According to r2SCAN, tetragonal Sc₄CoPd₃ [#123] has a net magnetization of 0.00 μB per atom. According to r2SCAN, orthorhombic Ta₃O₈ [#51] (remark: the magnetic order is undecided) has a highest magnetic moment on any atom of 0.22 μB, a magnetic polarization J of 0.08 T, an absolute spin polarisation at the Fermi level of 87 % and a magnetic energy difference ΔE = E_other − E_FM (lowest-energy other order) of 2 meV per magnetic atom. According to full matrix elements in PBEsol, on HSE06's bands, orthorhombic K₂AgP [#63] has a μ_e from full e–ph matrix elements of 69 cm²/(V s). At the r²SCAN+rVV10 level, hexagonal ZrTe [#187] shows a mean atomic volume of 24.1 Å3/atom. Measurements on it find a volume of 23.68 Å³/atom (diffraction). At the r2SCAN level, the (221) surface plane of Heusler Fe₂TiSn shows a surface energy γ of 1.89 J m⁻². At the HSE06, intrinsic part, bands filled at 300 K level, rhombohedral HgSbAs [#160] shows a σ_SH (HSE06) of 49 ħ/e S/cm and an unconventional spin Hall conductivity (HSE06, spin polarisation along the spin flow) of 42 ħ/e S/cm. At the r2SCAN level, the (112̄3) surface plane of rhombohedral Ca₄Al₂Si₂O₁₁ [#167] shows a surface energy γ of 1.44 J m⁻². According to r²SCAN+rVV10, rhombohedral KBe₂(BO₃)F₂ [#155] has a net magnetization of 0.00 μB per atom.